At the PBE level, YPt2 in Fd-3m shows a volumetric mass density of 14.00 g/cc, a nearest-neighbor distance averaged over all atoms of 2.875 Å, a lattice constant a of 7.689 Å and an average distance from the Y site to its 16 nearest neighbors of 3.223 Å. In experiments on it, a = 7.607 Å (C15 Cu2Mg type).
According to SevenNet-0 (machine-learned potential), half-Heusler MgCuBi has a ΔEf of -0.1 eV atom⁻¹.
At the PBE+D3 level, tetragonal ordered AlP0.5Sb0.5 in P-4m2 (-2.4% [100] uniaxial strain) shows an atomic volume of 24 Å3/atom.
According to HSE06@PBE, Rb2SiF6 in Fm-3m (+1% uniaxial strain along [111]) has a theoretical band gap of 9.5 eV.
At the PBE level, LiSbSe2 in Cm (remark: doubtful: the gap is so narrow that the bands may be inverted) shows an electron effective mass of 0.07 m₀.
At the PBEsol level, orthorhombic NbWO4 in Cmmm (-2.4% [100] uniaxial strain, lateral dimensions fixed) (remark: doubtful: the average over energy may be far from the value at the Fermi level itself, and can even change the other way) shows a D(E) averaged from about 0.2 eV below to about 0.2 eV above EF of 0.456 states/eV per atom.
According to r2SCAN, tetragonal NdZn2Si2 in I4/mmm (8 GPa) has an atomic volume of 17 Å3/atom.
At the vdW-DF-C09 level, Li2TaSbO6 in R-3 shows an electron effective mass of 0.62 m₀.
At the LDA level, trigonal NiRu2 in P-3m1 shows a minimum optical phonon frequency ω_min at the Γ point (imaginary modes negative) of 111.0 cm^-1.
At the PBE level, trigonal InGa2BP4 in P3m1 (ordered P3m1 structure with 40% unlike-atom pairs) shows a lattice constant a of 3.788 Å, a unit cell dimension c of 12.73 Å, a volumetric mass density of 4.081 g/cc and a nearest-neighbor distance averaged over all atoms of 2.263 Å.
According to GW (G0W0 from PBE), rhombohedral barium titanium oxide in R3m (-1.5% [0001] uniaxial strain, lateral dimensions fixed) has a theoretical band gap of 4.1 eV. When unstrained BaTiO3 (P4mm) is measured, the band gap is 3.1 eV (powder, diffuse reflectance).
According to MACE-MPA-0 (machine-learned potential), tetragonal Ge2HfZrO6 in P4/mmm (remark: without LO-TO splitting) has a highest-frequency Γ mode without LO–TO splitting of 796 cm^-1.
According to rVV10, monoclinic H4FeNiO4 in P2/m has an atomic volume of 8 Å3/atom.
According to B3LYP, rhombohedral TiAlI6 in R3 has a magnetization M of 0.1 μB/atom.
According to rev-vdW-DF2, orthorhombic AlB2N3 in Fmm2 has a distance from B to its farthest first-shell neighbor of 1.516 Å.
According to MACE-MPA-0 (machine-learned potential), orthorhombic ordered PdGe0.5Si0.5 in Pmc21 (+1% [001] uniaxial strain) has an E_strain of 0.651 meV per atom and a uniaxial tensile stress (negative in compression) of 1.331 GPa.
According to PBE, L12 Fe3Ga in Pm-3m has a D(E) averaged from about 0.2 eV below to about 0.2 eV above EF of 0.458 states/eV per atom, a Fermi velocity averaged over the Fermi surface of 2.797 10⁵ m/s, a spin polarization near the Fermi level of -39.67 % and a maximum site-projected spin moment of 2.377 μB. As measured, Fe3Ga (Fm-3m) has an ordered moment of 2.5 μB (for Fe).
At the PBE level, a sheet of ordered ZrSe1.5Te0.5 (lattice fixed to that of W2Se3Te) shows a nearest-neighbor distance averaged over all atoms of 2.671 Å, a thickness d from the bottommost to the topmost atom of 3.985 Å and an average distance from the Zr site to its 6 nearest neighbors of 2.725 Å.
According to MACE-MPA-0 (machine-learned potential), ZrTiN2O in Cm has a minimum optical phonon frequency ω_min at the Γ point (imaginary modes negative) of -145.8 cm^-1.
At the PBE level, orthorhombic Li2ZnGe in Cmcm shows a ΔEf of -0.3 eV atom⁻¹.
According to PBE, RuFe2Ni in P4/mmm has an atomic volume of 12 Å3/atom.
According to PBEsol, ZrAg in P4/nmm (on the lattice of TiAg) (remark: doubtful) has a D(E) averaged from about 0.2 eV below to about 0.2 eV above EF of 0.582 states/eV per atom and a Fermi velocity averaged over the Fermi surface of 4.111 10⁵ m/s.
According to PBEsol, orthorhombic MgCd2Te3 in Imm2 has an atomic volume of 34 Å3/atom.
At the PET-OMat-S (machine-learned potential) level, HfVO4 in R-3m shows a minimum optical phonon frequency ω_min at the Γ point (imaginary modes negative) of 131.6 cm^-1.